Simulation summary

We ran r²SCAN on r²SCAN+rVV10 geometries on a surface O atom (bonded to 3 Hf, and to Mo of the adsorbate; 1.1 Å below the adsorbate-free surface's top heavy atom) beside the adsorbed product of the step O-H* + MoOCl4 → O-MoOCl3* + HCl on hydroxylated monoclinic HfO2(-111), with 2.3 terminal OH and 2.3 bridging OH per nm² (coverage 0.76 per nm²) (remark: the product may have lower forms) and found that its Bader charge of O (ground state) is -1.36 e and its Bader charge of O (with the core hole, counting its charge) is -0.84 e.
We ran CCSD(T)//ωB97X-D3(BJ) on MoO2Cl2 + SiH4 → MoH(O)(SiH3O)Cl2 (addition, gas phase) (remark: not checked against measurements) and found that its reaction enthalpy at 298 K is -23.2 kJ/mol.
When H on P's site in zinc-blende AlP (F-43m) (neutral, H relaxed off the site, like an interstitial beside a vacancy, 1e20 defects/cm³) is calculated with r²SCAN + T-matrix and Boltzmann transport (remark: this method missed its lab check), the reduction of the lattice thermal conductivity at 300 K is 64 % and the added thermal resistivity at 300 K is 17 m K/kW.
When InBr3(cr) (layered, space group C2/m, Z = 2 per primitive cell) is calculated with rev-vdW-DF2 (remark: this method missed its lab check on differences between like compounds; melting and decomposition are ignored; the volume may be wrong, to judge by measurements; this functional's sublimation energies depend on the pseudopotentials), the log10 of the vapor pressure in Pa (25 °C) is -8.3, the log10 of the vapor pressure in Pa (200 °C) is 0.4, the log10 of the vapor pressure in Pa (250 °C) is 1.8, the log10 of the vapor pressure in Pa (300 °C) is 3.1 and the sublimation temperature at a vapor pressure of 1 Torr is 534 K.
When CdCl2-type nickel iodide is calculated with optB88-vdW//rev-vdW-DF2 (remark: open d shells are described poorly without a U; only collinear orders in a small cell were searched), the net magnetic moment per formula unit is 0.00 μB and the largest atomic moment is 1.21 μB. Experimentally, NiI2 (R-3m) has an ordered moment of 1.6 μB (for Ni, at 4.2 K).
We ran optB88-vdW//r²SCAN+rVV10 on the reaction [C5H7O2]* + Mo(MeCp)(CO)2(NO) → [C5H7O2]Mo(MeCp)(CO)(NO)* + CO (Mo(MeCp)(CO)2(NO) = dicarbonyl(methylcyclopentadienyl)(nitrosyl)molybdenum) at a full inhibitor layer of acetylacetone (enol) (bound by Hacac + OH* → C5H7O2* + H2O; 3.6 per nm²) on amorphous Al2O3 with 7.2 OH per nm² (1.11 nm² cell) (remark: not checked against measurements; an unconfirmed saddle; one patch of a glass that a learned potential made; the slab has a lower form) and found that its transition-state energy (relative to the separated reactants) is 0.75 eV and its activation barrier (from the adsorbed state) is 1.53 eV.
When an O atom (bonded to 1 Si at 1.61 Å and 2 Hf at 2.25 to 2.31 Å; 4.6 Å from the defect's centre; 0.2 Å into the monoclinic HfO2 from the interface) at an O vacancy with 2 La in place of 2 Hf beside it (charge -1; spin moment 1 μB; 0.9 Å into the monoclinic HfO2 from the interface) in a stack of monoclinic HfO2(001) film on an amorphous SiO2 substrate is calculated with r²SCAN ΔSCF on HSE06 geometries (remark: atoms' shifts narrowly missed their lab check; one small model of the interface; the mean of any spin-split line; includes a wider rearrangement of the stack), the core-level O 1s binding-energy shift (relative to the mean line inside the monoclinic HfO2 without the defect) is 0.34 eV.
We ran RPBE//r²SCAN+rVV10 on the reaction B2H6(g) → BH3* + BH3(g) (dissociative adsorption) at the two atoms of one dimer (bare Si and bare Si) on Si(001)-(2×1) with spectator H adatoms and a single Sb atom buried directly below the reaction site (cell cross-section 2.36 nm² parallel to the surface) (remark: not checked against measurements) and found that its adsorption energy before reaction (negative if bound) is 0.17 eV and its reaction energy (from the separated reactants to the separated products) is 1.13 eV.
We ran DFT (r2SCAN) on wurtzite GaN with B on 8.33% of the cation sites ((0001) film at -1% biaxial strain, one quasi-random Ga44B4N48 cell, lowest unconstrained path found for polarization reversal in 48 formula units) (remark: not checked against measurements) and found that its switching barrier is 114.0 meV per formula unit.
When Ta(HCl)NCl2* on the N-terminated ε-TaN(10-11) surface is calculated with rev-vdW-DF2 (remark: this method missed its lab check; some starts fell apart, so it may be short-lived), the formation energy (against Ta(s), HCl(g), NH3(g) and H2(g)) is -5.61 eV.
We ran ωB97X-D3(BJ) on the activated complex in the gas-phase abstraction reaction of InF3 with atomic hydrogen that yields InF2 and HF (via the spin-doublet route) and found that its magnitude of the imaginary frequency is 166 cm-1, its In-H distance (additional bond between the two reactants) is 1.96 Å, its In-H Mayer bond order (additional bond between the two reactants) is 0.45, its total Hirshfeld charge on the first reactant's atoms is -0.07 e and its net spin population on the first reactant's atoms is 0.53.
When the dissociation of AlOCl2 into AlCl2 and O in the gas phase is calculated with B2GP-PLYP-D3(BJ)//ωB97X-D3(BJ) (remark: not checked against measurements), the bond dissociation energy at 0 K is 4.49 eV.
When MoO2Cl2 adsorbed on a full inhibitor layer of acetylacetone (enol) (bound by Hacac → C5H7O2* + ½ H2; 2.7 per nm²), less one molecule per cell, on clean (0001) surface of cobalt (cell footprint 1.47 nm²) is calculated with r²SCAN+rVV10 (remark: not checked against measurements), the molecular adsorption energy (negative if bound) is -2.51 eV.
When the gas-phase reaction Rh(allyl)(cod) → Rh(allyl) + cod (cod: 1,5-cyclooctadiene) is calculated with a collision-limit estimate on r²SCAN-D4//PBE0-D3(BJ) (remark: not checked against measurements), the log10 of an upper bound on the high-pressure rate constant in s⁻¹ (200 °C) is -14.8, the log10 of an upper bound on the high-pressure rate constant in s⁻¹ (300 °C) is -8.8 and the log10 of an upper bound on the high-pressure rate constant in s⁻¹ (400 °C) is -4.6.
We ran r²SCAN-D4//PBE0-D3(BJ) on the gas-phase reaction SF2 → SF + F (remark: not checked against measurements) and found that its bond dissociation enthalpy at 298 K is 371.0 kJ/mol.
We ran r²SCAN on r²SCAN+rVV10 geometries on a C atom (bonded to 3 H and C; one of 2 alike) of gaseous chlorodiethylaluminium (AlEt2Cl) (free molecule) and found that its Bader charge of C (ground state) is 0.07 e, its Bader charge of C (with the core hole, counting its charge) is -1.10 e and its range of the initial-state C 1s shifts over the like atoms (highest less lowest) is 0.16 eV.
When the reaction NH3* + Cl* → NH2* + HCl* on Mo/Si-terminated tetragonal MoSi2(110) is calculated with r²SCAN+rVV10//rev-vdW-DF2 (remark: the same calculation in rev-vdW-DF2 missed its lab check), the activation barrier from the separately adsorbed reactants is 1.55 eV.
We ran DFT (r2SCAN) on F on O's site in amorphous In-Ga-Zn oxide (In:Ga:Zn = 5:1:6) (at an O site originally bonded to In at 1.99 Å, In at 2.19 Å, In at 2.20 Å, In at 2.24 Å, Fermi level at the conduction band minimum, against ½F2 and ½O2) (remark: a learned potential made the glass; not checked against measurements; one site in one model; in a larger cell the conduction band may take its electrons) and found that its formation energy (charge -1) is 0.45 eV.
When interstitial H next to interstitial N in wurtzite AlN (P63mc) (charge +1, spin 1/2, about C1 symmetry, nucleus: N with 4 Al at 1.85 to 1.90 Å, 2.77 Å from the atom with the most spin) is calculated with PBEsol on HSE06 geometries, the isotropic ¹⁴N hyperfine coupling a is 3.73 MHz, the axial ¹⁴N hyperfine coupling b (A∥ = a + 2b) is 1.63 MHz, the quadrupole coupling eQVzz/h of ¹⁴N is -0.40 MHz and the net spin on the atom (in its Voronoi cell) is 0.029 electrons.
When the gas-phase dissociation TiCp2Me → TiCpMe + Cp is calculated with r²SCAN-D4//ωB97X-D3(BJ) (remark: not checked against measurements), the bond dissociation energy at 0 K is 3.94 eV.
We ran HSE06 on r²SCAN geometries on an In atom (with a share of the trapped electrons; neighbours O at 2.06, 2.20 and 2.25 Å; nearest metal Zn at 2.48 Å; 4.01 Å from the defect) at interstitial H (charge -1; as a hydroxyl; nearest metals Zn at 2.2 Å, Zn at 2.4 Å, In at 2.8 Å, Ga at 2.9 Å and Zn at 3.1 Å) in amorphous InGaZnO4 (remark: such values missed their lab check, which had only other elements; a learned potential made the glass; metals trap two of the electrons, and in HSE06 such forms are almost never as stable as charge +1; includes a lasting rearrangement of the glass) and found that its quadrupole coupling C_Q of ¹¹⁵In is -444 MHz and its field-gradient asymmetry η is 0.35.
When SnS-structured monolayer GeS (at +2% biaxial strain, in a form with the polar displacement turned along the zigzag axis, on the polar form's lattice) is calculated with DFT (r2SCAN) (remark: not checked against measurements), the energy relative to the polar form is 1024.22 meV per 4-atom cell.
We ran r²SCAN+rVV10 on the reaction Si-O + H2O → Si-OH + H-O of one molecule with one Si-O bond in a-Si4O5N2 (single representative site, Si-O length 1.62 Å, attacked Si coordination 3 O + 1 N, leaving O coordination 2 Si, Si-O-Si angle 124 deg, intact molecule beside the bond) (remark: a learned potential made the glass) and found that its Bader charge of the attacked Si is 3.23 e, its Bader charge of the leaving O is -1.63 e, its Bader charge of the molecule's O is -1.27 e and its Bader charge of the transferred H is 0.63 e.
We ran HSE06 (relaxed in HSE06) on fluorine incorporated in place of oxygen in an amorphous oxide of In, Ga and Zn in the atomic ratio 2:3:1 (O site originally coordinated by Ga (1.83 Å) and two In (2.01 and 2.33 Å)) (remark: a learned potential made the glass; not checked against measurements; one site in one model; the ion has left its site, so it's more like an interstitial near a neutral vacancy) and found that its transition level below conduction band (+1/-1) is 0.05 eV.
We ran r²SCAN+rVV10 on the band of the symmetric C-H stretch of CH3 bonded to N (one mode per cell) at the reacting site after the step Si-H* + Hf(NEtMe)4 → Si-NEtMe* + HfH(NEtMe)3 on (2×1)-reconstructed Si(100) surface with each dimer atom capped by a single H (cell covering 1.2 square nanometres) (remark: the product may have lower forms) and found that its harmonic wavenumber is 2952 cm-1, its anharmonic wavenumber (Morse estimate) is 2818 cm-1 and its harmonic wavenumber with D in place of H is 2125 cm-1.
When F⁻-promoted Si–O bond hydrolysis of the SiO2 cluster model SiF3-OSiH3 in water (3 additional explicit water molecules, 1 M etchant, associative mechanism) is calculated with LC-ωPBE-D3(BJ)/SMD//B3LYP-D4 (remark: this method missed its lab check), the Gibbs energy of the reactant complex relative to the separated reactants (25 °C) is 34.5 kJ/mol, the Gibbs energy of the first intermediate relative to the separated reactants (adduct, 25 °C) is -29.4 kJ/mol, the Gibbs energy of the second transition state relative to the separated reactants (Si-O forms, 25 °C) is -11.1 kJ/mol, the Gibbs energy of the second intermediate relative to the separated reactants (adduct, 25 °C) is -30.3 kJ/mol, the Gibbs energy of the third intermediate relative to the separated reactants (adduct, 25 °C) is 3.6 kJ/mol and the Gibbs energy of the fourth transition state relative to the separated reactants (Si-F breaks and H transfer, 25 °C) is 23.9 kJ/mol.
We ran B3LYP-D4/C-PCM on the second intermediate in the aqueous cleavage of the Si-O bond of SiF3-OB(OH)2 (a cluster model of borosilicate glass) by H3PO4 (3 further explicit waters, etchant at 1 mol/L, associative path; at this point: adduct) and found that its Si-O distance (bond to the leaving group) is 1.747 Å.
We ran r²SCAN ΔSCF on HSE06 geometries on an O atom (bonded to 2 Si at 1.65 to 1.68 Å with an angle of 131°; 3.2 Å from the defect's centre; 1.4 Å into the amorphous SiO2 from the Si/SiO2 interface at the channel's upper face) at a Si dangling bond (backed by three Si) (charge 0; spin moment 1 μB; 0.7 Å into the Si from the Si/SiO2 interface at the channel's upper face) in a stack of La-doped HfO2/SiO2 gate stack on Si(001) (remark: atoms' shifts narrowly missed their lab check; one small model of the interface; the mean of any spin-split line) and found that its core-level O 1s binding-energy shift (relative to the mean line inside the amorphous SiO2 on the channel's upper face without the defect) is -0.92 eV.
When an In atom (bonded to 5 O; to 6 O without the defect; 2.13 Å from the defect) at an O vacancy (charge 0; the missing O was bonded to 3 In and 1 Zn; nearest metals Zn at 1.7 Å, In at 2.1 Å, In at 2.1 Å, In at 2.6 Å and In at 3.5 Å) in amorphous 2:1:1 indium-gallium-zinc oxide is calculated with LAK on r²SCAN geometries (remark: such values missed their lab check, which had only other elements; a learned potential made the glass), the quadrupole coupling C_Q of ¹¹⁵In is -212 MHz.
When magnesium substituting for indium in bixbyite indium oxide (charge +1, spin 1, on the In site with 6 O at a mean 2.19 Å, about C1 symmetry, nucleus: In with 6 O at 2.13 to 2.20 Å, 2.2 Å from the atom with the most spin) is calculated with r²SCAN on HSE06 geometries (remark: a lower, rearranged state exists; the isotropic part lacks core polarization), the isotropic ¹¹⁵In hyperfine coupling a is -60.2 MHz and the axial ¹¹⁵In hyperfine coupling b (A∥ = a + 2b) is -1.54 MHz.
When the cleavage of the Ga–P bond by HF in water for the Ga(OH)2(H2O)-PH2 cluster model of GaP (6 additional explicit water molecules, 1 M etchant, pathway in which the metal first binds the incoming group) is calculated with ωB97M-V/SMD//B3LYP-D4 (remark: this method missed its lab check; in ωB97M-V/SMD it lies below a neighboring minimum, so is no barrier from that side; includes the metal's uptake of water; the metal may hold too few waters), the Gibbs energy of the third transition state relative to the separated reactants (Ga-P breaks, 25 °C) is -21.4 kJ/mol.
When SiH2Cl2 on clean Ni(111) (coverage 1.20 per nm², reacted: split into SiHCl (on Ni), H (on Ni) and Cl (on Ni), 1 Si-H and 1 Si-Cl bonds opened) is calculated with r²SCAN+rVV10 (remark: this method missed its lab check), the reactive adsorption energy from the gas (negative if exothermic) is -2.85 eV.